crystal & symmetry & case & lab value & method & calculated band gap [eV] \\
\hline
Al₂MoTi₃ & P-3m1, No. 164 & under uniaxial strain of -1.5% in the [0001] direction & - & DFT-HSE06 & 0.0 \\
LuYC₃N₆ & Cm, No. 8 & - & - & DFT-HSE06 & 3.6 \\
NaIBr & Cm, No. 8 & - & - & HISS & 2.0 \\
mitrofanovite Pt₃Te₄ & R-3m, No. 166 & - & band gap = 0 eV (trigonal layered mitrofanovite, metallic, no gap) & TPSS & 0.0 \\
AuSb₃O₆ & P2/m, No. 10 & - & - & r²SCANh & 1.0 \\
SnCuO₂ & C2/m, No. 12 & biaxially strained by -3% in the (010) plane & - & HSE12 & 2.5 \\
Zr₄S₄Se₃Te & P3m1, No. 156 & - & - & HSE06+D3(BJ) & 0.0 \\
GaIn₃N₄ & R-3m, No. 166 & at 5 GPa & - & DFT-HSE06 & 1.7 \\
MgMoMn2B4 & Pmmm & - & - & OFR2 & 0.0 \\
Bi₂CN₂O₂ & P-3m1, No. 164 & biaxially strained by +1.2% in the (10-10) plane & - & BEEF-vdW & 2.1 \\
Sn₃Pd₂Ni₆Sb & Pmm2, No. 25 & - & - & DFT-HSE06 & 0.0 \\
Y8Te3 & C2/m & +1% biaxial strain in the (100) plane & - & DFT-r2SCAN & 0.0 \\
NiSbO₂ & C222₁, No. 20 & ↑↓↑↓ spin stacking of (001) planes & - & DFT-PBEsol & 0.0 \\
RbCuGeF6 & P312 & - & - & PBEsol+D3(BJ) & 0.6 \\
Mn₂B (dimanganese boride) & I4/mcm, No. 140 & under uniaxial strain of +1.5% in the [100] direction & unstrained Mn2B (phase not stated): band gap = 0 eV (a metal, no gap) & SCAN & 0.0 \\
Ag₃Ni₅ & Fmmm, No. 69 & - & - & DFT-r2SCAN & 0.0 \\